Simulation summary

compound; symmetry; system; functional; average volume per atom [Å3/atom]; expt.
Ga2PN; P-4m2; -; PBE+D3(BJ); 15.6; -
ordered InP0.5As0.5; No. 156; -; PBE; 28.0; -
NaBiTe2; P4/mmm; -; AM05; 31.2; -
β-dimagnesium silicate; -; under uniaxial strain of -1% in the [001] direction; rigid-ion Morse (force field); 9.8; unstrained Mg2SiO4 (Imma): volume = 9.61 Å³/atom (diffraction)
chalcopyrite CuInSe2; I-42d; +1.6% biaxial strain in the (100) plane; PBEsol; 24.3; unstrained CuInSe2 (I-42d): volume = 24.24 Å³/atom (diffraction)
Co2FeCd; No. 225; -; SevenNet-0 (machine-learned potential); 13.2; -
LuSBr; No. 59; -; rVV10; 28.0; -
Ti2Si3C3Sn2; No. 160; -; r2SCAN; 15.5; -
MoSn2S6; R-3; -1% uniaxial strain along [0001]; rev-vdW-DF2; 21.5; -
GaTa; No. 65; under uniaxial strain of +3% in the [010] direction; rSCAN; 16.6; -
Sc6GaN7; No. 12; -; PBEsol; 10.9; -
LiSbS2; No. 141; -; MACE-MPA-0 (machine-learned potential); 20.4; -
AuIn4; No. 12; -; PBEsol; 24.1; -
beta-trisilicon tetranitride; No. 176; under uniaxial strain of -0.5% in the [0001] direction; r2SCAN; 10.4; unstrained Si3N4 (P63/m): volume = 10.40 Å³/atom (295 K, diffraction)
cubic perovskite barium zirconium oxide; -; under uniaxial strain of -0.8% in the [111] direction; rigid-ion Morse (force field); 14.7; unstrained BaZrO3 (Pm-3m): volume = 14.73 Å³/atom (diffraction)
HfVTi2O8; No. 89; -; PET-OMat-S (machine-learned potential); 10.1; -
ordered AlAs0.5Sb0.5; No. 160; -; r2SCAN; 26.1; -
Hf2ZrCN2; No. 139; -2.4% equibiaxial strain in (001); PBE; 11.7; -
Sb4PO4I; C2/m; -; MACE-MPA-0 (machine-learned potential); 20.6; -
RuPtAgAl; F-43m; -; PET-OMat-S (machine-learned potential); 15.1; -
KPdIn; No. 216; -; PBE; 29.0; -
Ti5C2N3; No. 139; -0.5% equibiaxial strain in (110); PBE; 9.7; -
Sc2In2AlBN6; Cm; -; PET-OMat-S (machine-learned potential); 12.4; -
Y2ScAlO6; No. 123; -; PBE; 11.6; -